Task: estimate the DFT (r2SCAN) result for Mn2Rh (Cmcm) (remark: not an altermagnet).
Answer: degree of spin polarisation of a current flowing in the best direction 0.00 %, max. AM spin splitting 0.00 eV and avg. altermagnetic splitting ΔE$_{avg}$ 0.000 eV

Task: estimate the hybrid DFT (HSE06) result for AgZn2AlTe4 (I-42m).
Answer: calculated band gap 2.08 eV

Q: What does r2SCAN+rVV10 give for the (10$\bar{4}$) face of KZrS$_2$F (P2$_1$/m) (remark: perhaps lowered by a distortion)?
A: The surface formation energy is 0.40 J m⁻².

Task: estimate the DFT (r2SCAN) result for the (110) face of CaPtGe (P2$_1$3).
Answer: WF 3.00 eV

Q: What does r2SCAN+D4 give for the (02-21) surface of CS2O3F2 (P3121)?
A: The surface formation energy is 0.14 J m⁻².

Task: estimate the the RPA on the volume (on r2SCAN's orbitals) result for Th$_3$PbC$_2$ (P6$_3$/mmc).
Answer: volume in the random-phase approximation 23.36 A^3/atom

Task: estimate the DFT (r2SCAN) result for BiMoO4 (Cmcm).
Answer: total magnetic moment per atom 0.00 μB/atom

Q: What does the RPA on the spins' coupling (on r2SCAN+U's orbitals) give for K$_2$NaMnF$_6$ (I4/mmm)?
A: The RPA energy difference ΔE = E(AFM) − E(FM) is -2 meV per magnetic atom.

Q: What does r2SCAN, quasi-harmonic to first order give for Sr2RuH6 (Fm-3m)?
A: The mean linear thermal expansion coefficient at 300 K from r2SCAN is 16.9 10⁻⁶/K, the Grüneisen γ (300 K, r²SCAN) is 1.46 and the constant-volume thermal pressure coefficient at 300 K from the r2SCAN functional is 2.45 MPa/K.

Q: What does r2SCAN+U+rVV10 give for MgFeCrO$_4$ (Imma)?
A: The bulk modulus B is 183 GPa.

Task: estimate the hybrid DFT (HSE06) result for Bi6NpO12 (R-3).
Answer: cell volume per atom 16.5 A^3/atom

Q: What does DFT (r2SCAN) give for Sc2FeRh5B2 (P4/mbm)?
A: The E$_{form}$ is -0.81 eV per atom.

Q: What does the RPA on a second structure type (on r2SCAN's orbitals) give for chalcopyrite MgSiAs$_2$?
A: The RPA relative energy of the α-NaFeO$_2$-type phase is 266 meV/atom and the abs(E$_{RPA}$ − E$_{RPA}$(α-NaFeO$_2$-type)) is 266 meV/atom.

Task: estimate the r2SCAN+rVV10 result for TlSe-type TlInS2 (I4/mcm).
Answer: bulk modulus B 35 GPa

Task: estimate the rev-vdW-DF2 result for Ag$_2$I$_3$Br (P$\bar{1}$).
Answer: cell volume per atom 31.2 A^3/atom

Task: estimate the derived from VASP (r2SCAN) and from the RPA on formation and cohesion (on r2SCAN's orbitals) result for TaCu$_2$ (P6/mmm).
Answer: abs(ΔE$_f$(RPA) − ΔE$_f$(DFT)) 0.011 eV per atom

Q: What does DFT (r2SCAN) give for the (10$\bar{1}$1) face of SrAs$_2$O$_6$ (P$\bar{3}$1m)?
A: The valence band maximum below the vacuum level is 7.16 eV.

Q: What does derived from our DFT code (r2SCAN) and from AFQMC on cohesion (with the RPA's size correction) give for MgGeP2 (I-42d)?
A: The AFQMC cohesive energy density is 0.161 eV/Å³.

Task: estimate the DFT (r2SCAN) result for Na2LaTa2O7 (I4/mmm).
Answer: E$_{form}$ -2.95 eV per atom

Task: estimate the DFT (r2SCAN) result for antiperovskite Co$_3$SnC (Pm$\bar{3}$m).
Answer: total magnetic moment per atom 0.58 μB/atom

Task: estimate the DFT (r2SCAN) result for CsMo$_6$Te$_7$ (R$\bar{3}$).
Answer: cell volume per atom 28.9 A^3/atom

Task: estimate the DFT (r2SCAN) result for CuSe2 (Pa-3).
Answer: E$_{form}$ -0.13 eV per atom
Experimentally, CuSe2 (phase not stated) has a formation enthalpy of -41.2 kJ/mol (298.15 K, mean of calorimetric and electrochemical values).

Q: What does r2SCAN+rVV10 give for Mg$_3$Ga$_2$Se$_6$ (R3)?
A: The total magnetic moment per atom is 0.00 μB/atom.

Q: What does DFT (r2SCAN) give for the (0001) face of Sr$_2$SF$_2$ (P$\bar{3}$m1)?
A: The surface formation energy is 0.46 J m⁻².

Q: What does DFT (r2SCAN) give for MgAl2Ge2 (P-3m1)?
A: The modulus of elasticity in shear is 38 GPa and the tensile modulus is 96 GPa.

Q: What does DFT (PBEsol) give for Zr$_5$Pb$_3$O (P6$_3$/mcm)?
A: The cell volume per atom is 20.0 A^3/atom.

Task: estimate the r2SCAN+DMFT at 600 K with a fixed double counting, paramagnetic result for Mn$_5$Ge$_3$ (P6$_3$/mcm).
Answer: E$_g$ (DMFT, paramagnetic) 0.0 eV, maximum root-mean-square z component of the instantaneous local moment in DMFT 3.35 Bohr magnetons and largest long-time local moment (z component, paramagnetic DMFT) 3.07 Bohr magnetons
In experiments on Mn5Ge3 (P63/mcm), the band gap is 0 eV (metallic, no gap).

Task: estimate the DFT (r2SCAN) result for CuMg2GaS4 (I-42m).
Answer: bulk modulus B 70 GPa

Q: What does DFT (r2SCAN) give for scheelite-type BaMoO$_4$ (I4$_1$/a)?
A: The cell volume per atom is 16.8 A^3/atom.
Experiment gives it a volume of 16.67 Å³/atom (298 K, diffraction).

Task: estimate the DFT (r2SCAN) result for the (100) face of LaAl (Cmcm).
Answer: surface formation energy 1.06 J m⁻²

Q: What does DFT (r2SCAN) give for Fe$_7$Pt (Im$\bar{3}$m)?
A: The cell volume per atom is 12.4 A^3/atom.

Q: What does derived from the RPA on formation and cohesion (on r2SCAN's orbitals) give for Cu2SnS3 (Cc)?
A: The formation energy per sulfur atom in the random phase approximation is -0.88 eV.